According to PBEsol, monoclinic ordered Hf0.5Ti0.5O2 (space group No. 7) (-1% (010) biaxial strain) has an average volume per atom of 10.4 Å³ per atom. At the PBE level, rhombohedral ordered Hf0.8Zr0.2C (space group No. 166) (+1% (0001) biaxial strain) shows an average volume per atom of 12.8 Å³ per atom. At the GFN1-xTB (tight binding) level, tetragonal ordered AgI0.5Br0.5 (space group No. 129) shows an average volume per atom of 27.1 Å³ per atom. According to MACE-MPA-0 (machine-learned potential), orthorhombic CdSeO3 (space group No. 62) has an average volume per atom of 14.2 Å³ per atom. When CdSeO3 (Pnma) is measured, the volume is 13.43 Å³/atom (298 K, diffraction). At the PBE level, hexagonal Sr3Ni8Sn4 (space group No. 186) shows an average volume per atom of 18.5 Å³ per atom. According to PBE+D3(BJ), monoclinic Nb2Re2Se7Te (space group No. 6) (+3% (001) biaxial strain) has an average volume per atom of 21.6 Å³ per atom. According to PBEsol, monoclinic Ta3SbO10 (space group No. 6) (under uniaxial strain of +1.6% in the [100] direction) has an average volume per atom of 16.8 Å³ per atom. At the PBE level, SnGe2O6 (space group C2) (+1.2% biaxial strain in the (001) plane) shows an average volume per atom of 15.9 Å³ per atom. According to MACE-MPA-0 (machine-learned potential), trigonal Zn6S3Se2Te (space group No. 156) has an average volume per atom of 22.8 Å³ per atom. At the PBE level, wurtzite AlSb shows an average volume per atom of 30.2 Å³ per atom. When AlSb (F-43m) is measured, the volume is 28.86 Å³/atom (diffraction). At the PBEsol level, tetragonal AgScF4 (space group No. 123) (under 16 GPa pressure) shows an average volume per atom of 14.1 Å³ per atom. According to PBEsol, rhombohedral ordered InP0.5As0.5 (space group No. 160) has an average volume per atom of 26.6 Å³ per atom.